Calculations on tetragonal ScAg2 (space group I4/mmm, tetragonal) with DFT-PBE yield a volume of 19.0 Å³ per atom.

Calculations on monoclinic Os4Cd3Si3 (space group C2/m, monoclinic) with DFT-r2SCAN yield a volume of 15.2 Å³ per atom.

Calculations on pyrochlore Lu2Zr2O7 (space group Fd-3m, cubic) with DFT-PBEsol yield a volume of 12.6 Å³ per atom.

Calculations on fcc elemental lithium with DFT (LDA) yield a volume of 18.7 Å³ per atom. As measured, it has a volume of 21.35 Å³/atom (diffraction).

Calculations on monoclinic ordered In0.5GaAl0.5O3 (space group Cm, monoclinic) with MACE-MPA-0 (machine-learned potential) yield a volume of 11.4 Å³ per atom.

With PET-OMAD-S (machine-learned potential), we obtain for Ga4AlP5 (space group I-4) a volume of 20.2 Å³ per atom.

With PET-OMat-S (machine-learned potential), we obtain for monoclinic InSn (space group C2/m, monoclinic) a volume of 27.8 Å³ per atom.

Calculations on cuprostibite (dicopper antimonide) with DFT-PBE yield a volume of 16.7 Å³ per atom. Experimentally, it has a volume of 16.28 Å³/atom (diffraction).

With DFT-PBEsol, we obtain for orthorhombic Y3Sc3FeSb2 (space group Amm2, orthorhombic) a volume of 23.5 Å³ per atom.

Calculations on hexagonal TaVN2 (space group P-6m2, hexagonal) with DFT-PBEsol yield a volume of 9.6 Å³ per atom.

Calculations on δ′-dititanium nitride with DFT (LDA) yield a volume of 12.1 Å³ per atom. Experiment gives Ti2N (I41/amd) a volume of 12.58 Å³/atom (diffraction).

With rigid-ion Morse (force field), we obtain for orthorhombic barium metagermanate a volume of 17.6 Å³ per atom.

Calculations on trigonal KTlTiF6 (space group P3m1, trigonal) with AM05 yield a volume of 16.0 Å³ per atom.

Calculations on monoclinic SnPtSe4 (space group P2/m, monoclinic) with DFT (LDA) yield a volume of 21.7 Å³ per atom.

With DFT-PBEsol, we obtain for tetragonal niobium monophosphide (space group I41md, tetragonal) a volume of 15.5 Å³ per atom.

With r2SCAN+D3(BJ), we obtain for BiSbSe2Te (space group R3m) a volume of 29.8 Å³ per atom.

With MACE-MPA-0 (machine-learned potential), we obtain for hexagonal Hf3Mo2WN6 (space group P-62m, hexagonal) (remark: doubtful: it relaxed to a cell whose proportions differ from the given one's by over 8%) a volume of 10.8 Å³ per atom.

Calculations on rhombohedral dibismuth triselenide (space group R-3m, rhombohedral) with PBE+D3(BJ) yield a volume of 28.2 Å³ per atom. When Bi2Se3 (R-3m) is measured, the volume is 28.38 Å³/atom (diffraction).

Calculations on half-Heusler HfNiPb with DFT-PBEsol yield a volume of 19.1 Å³ per atom.

With SevenNet-0+D3(BJ) (machine-learned potential), we obtain for rhombohedral ordered AlP0.6As0.4 (space group R3m, rhombohedral) a volume of 21.2 Å³ per atom.

Calculations on monoclinic ordered Ge2Sn0.5Si0.5N4 (space group Pm, monoclinic) with PET-OMAD-S (machine-learned potential) yield a volume of 12.7 Å³ per atom.

With DFT-PBE, we obtain for cubic CaMgRh4O8 (space group F-43m, cubic) a volume of 12.2 Å³ per atom.

With SevenNet-l3i5 (machine-learned potential), we obtain for rhombohedral PbCSi6 (space group R3m, rhombohedral) a volume of 19.8 Å³ per atom.

With DFT-PBEsol, we obtain for monoclinic Hg3Mg3Se4S2 (space group Cm, monoclinic) a volume of 26.3 Å³ per atom.